Computed values

Formula & Space group & Theory & Remark & Result & expt. \\
\hline
Ca3Al2Si3O12 & Ia-3d & PBE0 & - & lattice constant a 11.847 Å & a = 11.851 Å (grossular, synthetic end member) \\
TbB4 & P4/mbm & PBE+D3 & - & lattice constant a 7.063 Å; lattice constant c 3.998 Å & a = 7.118, c = 4.029 Å (tetragonal) \\
CuHg(SeO$_3$)$_2$ & P2$_1$/c, #14 & BEEF-vdW & - & lattice constant a 7.708 Å; lattice constant b 11.163 Å; lattice constant c 7.649 Å; cell angle β 94.97 degrees & - \\
AgAsSe2 & R-3m & RPBE & - & lattice constant a 3.953 Å; lattice constant c 20.108 Å & a = 3.915, c = 20.376 Å (diffraction) \\
rhombohedral Bi2Se3 & R-3m & revPBE & it relaxed far from the starting structure & lattice constant a 4.220 Å; lattice constant c 38.822 Å & a = 4.138, c = 28.64 Å \\
CsCl-type GdRh & - & revPBE & - & lattice constant a 3.487 Å & a = 3.44 Å (CsCl type) \\
scheelite-type SrMoO$_4$ & I4$_1$/a, #88 & r²SCAN+D4 & - & lattice constant a 5.394 Å; lattice constant c 11.933 Å & a = 5.394, c = 12.02 Å (tetragonal) \\
AlB2-type HoB$_2$ & - & r²SCAN+rVV10 & - & lattice constant a 3.272 Å; lattice constant c 3.819 Å & a = 3.279, c = 3.811 Å (AlB2 type, high-pressure synthesis) \\
CaZn$_2$N$_2$ & P$\bar{3}$m1, #164 & DFT-LDA & - & lattice constant a 3.383 Å; lattice constant c 5.868 Å & a = 3.464, c = 6.01 Å (powder X-ray diffraction) \\
β-Bi$_2$Mo$_2$O$_9$ & - & vdW-DF2 & - & lattice constant a 12.205 Å; lattice constant b 11.139 Å; lattice constant c 17.330 Å; cell angle β 134.59 degrees & - \\
δ-TaN & Fm-3m & BEEF-vdW & - & lattice constant a 4.421 Å & a = 4.33 Å (cubic) \\
NaLiHSiB3O8 & P21/c & rev-vdW-DF2 & - & lattice constant a 6.755 Å; lattice constant b 13.877 Å; lattice constant c 7.683 Å; cell angle β 124.11 degrees & - \\